Calculated properties

We ran SevenNet-0+D3(BJ) (machine-learned potential) on SnCdMgGeO6 (R3, No. 146) and found that its atomic volume is 11.5 Å³ per atom.

When Ga2Sc3N5(110) (I4/mmm, No. 139) (8.8 Å thick film) is calculated with DFT (PBE), the conduction band minimum below the vacuum level is 2.95 eV.

When O substituting for F (next to 3 Ca, 6 F and 1 Pb) in Ca3PbF8 (Cmmm) (1 in 16) is calculated with DFT (PBE), the total magnetization of the cell is 1 μB and the maximum atom-resolved spin moment is 0.484 μB.

We ran DFT (PBE) on a neutral Mo vacancy (site 2 of 4) in W3Mo5 (Pmmm) (32-atom cell) and found that its electronic DOS in a window of about ±0.4 eV centered on the Fermi energy is 0.595 states/eV per atom.

In experiments on bulk CdF2 (Fm-3m), the smallest direct gap is 8.4 eV. We ran HSE06@PBE on the (111) surface of fluorite CdF2 (Fm-3m) (15.6 Å film) and found that its computed minimum direct energy gap is 5.457 eV.

When a neutral V_As center (site 2 of 2) in Al5P3As2 (Cm, No. 8) (30-atom supercell) is calculated with DFT (PBEsol), the mean radial shift ⟨Δr⟩ of the defect's first neighbours (negative if inward) is -0.311 angstrom and the displacement d_max of the most displaced host atom is 0.364 angstrom.

When a Cd_Ga center (next to 1 As and 3 Sb) in Ga3AsSb2 (P3m1, No. 156) (on 1 of 12 sublattice sites) is calculated with revPBE, the electronic DOS in a window of about ±0.4 eV centered on the Fermi energy is 0.129 states/eV per atom.

When Ga9In2AlN12 (Cm, No. 8) is calculated with rev-vdW-DF2 (remark: doubtful: it includes the strain energy of another functional's geometry), the InGa3N4–AlGa3N4 mixing energy (Cm endmembers as reference) is -6.562 meV/atom.

We ran DFT (PBEsol) on a neutral In_Ga center (site 1 of 2) in InAlGa2O6 (R3, No. 146) (40-atom supercell) and found that its mean radial shift ⟨Δr⟩ of the defect's first neighbours (negative if inward) is 0.117 angstrom and its displacement d_max of the most displaced host atom is 0.158 angstrom.

We ran DFT (PBEsol) on hcp lutetium(11-20) (10.4 Å thick film) and found that its specific surface energy is 1.26 J/m².

When a neutral V_Sr center (7-fold site) in SnSr2S4 (Ama2, No. 40) (relative to the pure elements, supercell of 28 atoms) is calculated with DFT (PBEsol), the defect formation energy is 6.04 eV.

We ran DFT (PBE) on Co4ScYB4 (P4/mmm, No. 123) and found that its electronic DOS in a window of about ±0.4 eV centered on the Fermi energy is 0.455 states/eV per atom.

We ran r2SCAN meta-GGA on a neutral Se_i center in Al2MgS2Se2 (I41md, No. 109) (relative to the pure elements, supercell of 28 atoms) (remark: doubtful: it includes the strain energy of another functional's geometry) and found that its defect formation energy is 2.33 eV.

When NbTaLiKO6 (C2, No. 5) is calculated with r2SCAN meta-GGA (remark: doubtful), the electron band mass is 3.61 m₀.

We ran r2SCAN meta-GGA on a neutral Al vacancy (site 2 of 6) in TaNbMo2Al12 (Pmmm) (32-atom cell) and found that its mean radial shift ⟨Δr⟩ of the defect's first neighbours (negative if inward) is -0.043 angstrom and its displacement d_max of the most displaced host atom is 0.092 angstrom.

We ran DFT (PBE) on CuPt-ordered InGaSb2 (R3m) and found that its atomic volume is 33.3 Å³ per atom.

When a neutral V_B center in B2NAs (P-4m2, No. 115) (32-atom supercell) is calculated with DFT (PBE), the computed HOMO-LUMO gap is 0.000 eV.

We ran RPBE+D3 on SnSiO4(010) (P21/c, No. 14) (6.8 Å thick film) (remark: doubtful: it includes the strain energy of another functional's geometry) and found that its specific surface energy is 1.17 J/m².

When a neutral W vacancy in WMo3N4 (P-3m1) (32-atom cell) is calculated with r2SCAN meta-GGA, the electronic DOS in a window of about ±0.4 eV centered on the Fermi energy is 0.366 states/eV per atom.

We ran DFT (PBE) on hcp rhodium(11-20) (P63/mmc, No. 194) (8.2 Å thick film) and found that its specific surface energy is 2.35 J/m².

We ran DFT (PBEsol) on a neutral Ti vacancy in HfTiC2 (R-3m) (28-atom cell) and found that its mean radial shift ⟨Δr⟩ of the defect's first neighbours (negative if inward) is 0.096 angstrom and its displacement d_max of the most displaced host atom is 0.102 angstrom.

We ran DFT (PBE) on HfCo2Si2 (I4/mmm, No. 139) and found that its electronic DOS in a window of about ±0.2 eV centered on the Fermi energy is 0.494 states/eV per atom.

When a N_O center (next to 1 Cd, 2 Mg and 1 Zn) in Zn2CdMgO4 (Pm, No. 6) (on 1 of 16 sublattice sites) is calculated with rev-vdW-DF2+U, the total magnetization of the cell is 0.999 μB and the maximum atom-resolved spin moment is 0.413 μB.

When C substituting for Ge (site 1 of 4) in SnSi3Ge4 (P1) (1 in 16) is calculated with MS2 (remark: doubtful: it includes the strain energy of another functional's geometry), the energy of substitution is 1.97 eV.

When Sr2Ca2Bi2O (Imm2) is calculated with DFT (PBEsol), the unit-cell edge length a is 4.782 angstrom, the b lattice parameter is 4.874 angstrom, the lattice constant c is 17.16 angstrom, the density ρ is 5.725 g/cc, the ⟨dNN⟩ is 2.775 angstrom and the minimum distance between any two atoms is 2.366 angstrom.

We ran r2SCAN meta-GGA on the (001) face of NaH (sodium hydride) (Fm-3m, No. 225) (7.2 Å thick film) and found that its conduction band minimum below the vacuum level is 0.63 eV.

We ran PBE0@PBE on BaNCSCl(010) (P21/m, No. 11) (9.2 Å thick film) and found that its conduction band minimum below the vacuum level is 0.81 eV.

Experiment gives PtMnSb (F-43m) a volume of 19.96 Å³/atom (diffraction). We ran DFT (PBE) on PtMnSb (F-43m, No. 216) and found that its atomic volume is 20.1 Å³ per atom.

We ran rVV10 on an atomically thin sheet of TiOCl (titanium(III) oxychloride) (Pmmn, No. 59) (number of layers: 1) and found that its E_form is -2.46 eV atom⁻¹.

We ran DFT-LDA on InYN2(110) (P4/mmm, No. 123) (9.5 Å thick film) (remark: doubtful: it includes the strain energy of another functional's geometry) and found that its specific surface energy is 1.08 J/m².

When BiI (C2/m) is measured, a = 14.251, b = 4.43, c = 19.976 Å (single crystal, 300 K, single-crystal X-ray diffraction, on the paper's own axes). We ran PBE+D3(BJ) on β-BiI (C2/m) and found that its unit-cell edge length a is 14.63 angstrom, its b lattice parameter is 4.357 angstrom and its lattice constant c is 10.55 angstrom.

We ran PET-OMat-S (machine-learned potential) on NaLaO2 (R-3m) and found that its atomic volume is 16.5 Å³ per atom.